compound & space group & case & method & result & experimental value \\
\hline
Ba2YInSe5 & Cmc21 & - & HSE & calculated Eg^dir 2.11 eV; mass density 5.31 g cm⁻³; decomposition energy ΔEd (compound minus competing phases) 0 meV per atom & band gap 2.31 eV (powder, diffuse reflectance) \\
GaNb5C2 & Immm & (010) surface plane & r²SCAN & WF 3.50 eV & - \\
Ti8O13 & C2/m & - & r²SCAN & heat of formation -3.21 eV/atom & - \\
Ge2Te3 & P-1 & - & r2SCAN+rVV10 with the gap of HSE06, with independent particles & imaginary refractive index k of the film at 365 nm 1.41; refractive index n of the film at 365 nm 3.11 & - \\